According to DFT (PBEsol), La2ZnAgGe2 [P-6m2] has a calculated Eg of 0.00 eV.

According to DFT (r2SCAN), tetragonal CaTiPt2Sn [I-4m2] (with the lattice vectors of CaTiPt2Al) has a ⟨dNN⟩ of 2.671 Å and a mean bond length between the Sn site and its 4 nearest neighbours of 2.605 Å.

According to HSE12s, trigonal Ta2TiSi3C6 [P3m1] has a calculated Eg of 0.00 eV.

At the PET-OMat-S (machine-learned potential) level, cubic Hf2RuCu [Fm-3m] shows a B0 of 157 GPa.

According to PET-MAD-S 1.6 (machine-learned potential), cubic ScNi4Au [F-43m] (+3.6% uniaxial deformation along [111]) has a min. optical phonon freq. at Γ (imag. as negative) of 105.5 1/cm.

At the M11 level, rhombohedral Ca2SbI [R-3m] shows a calculated smallest direct gap of 6.113 eV.

According to DFT (PBEsol), ThTeF2 [Pmmn] has an atomic volume of 18.9 Å3/atom.

At the optB88-vdW level, RbScO2 [R-3m] (remark: doubtful) shows a directionally averaged hole effective mass (harmonic mean) of 1.095 m₀.

At the HISS level, triclinic WMo2 [P-1] (biaxial ε∥ = -3%, (010) plane) shows a calculated Eg of 0.00 eV.

At the r²SCAN+SOC level, trigonal ordered Ga0.5Al1.5NAs [P3m1] (with the lattice vectors of GaAl3N2P2) shows a calculated Eg of 0.00 eV.

At the DFT (r2SCAN) level, cubic Ag2Al [Fm-3m] shows an atomic volume of 18.9 Å3/atom.

According to MACE-MPA-0 (machine-learned potential), beta-cristobalite SiO2 [I-42d] (biaxial ε∥ = +3%, (110) plane) (remark: without LO-TO splitting) has an ω_max(Γ) of 1106 1/cm. Experimentally, unstrained SiO2 (rutile (stishovite), P42/mnm) has a highest zone-centre phonon of 967 cm⁻¹ (Raman scattering).

According to PET-OMat-S (machine-learned potential), trigonal SrYAu2Zn2 [P-3m1] has a stiffness matrix element C44 of 17.06 GPa, a VRH Poisson's ratio of 0.362, an isotropic aggregate VP of 3.106 km/s, a transverse elastic wave velocity in the polycrystal of 1.444 km/s and a ΘD (elastic) of 169.2 K.

According to DFT (r2SCAN), orthorhombic ordered Mg0.5Cd0.5S0.5Se0.5 [Pmm2] (P = 0.5 GPa) (remark: without LO-TO splitting) has an ω_max(Γ) of 340 1/cm.

According to B3PW91, tetragonal Sc3Y2N5 [I4/mmm] has a calculated Eg of 1.28 eV.

At the evGW0@r²SCAN level, orthorhombic InGa3NP2As [Pmm2] (biaxial ε∥ = +3%, (001) plane) shows a calculated smallest direct gap of 0.748 eV.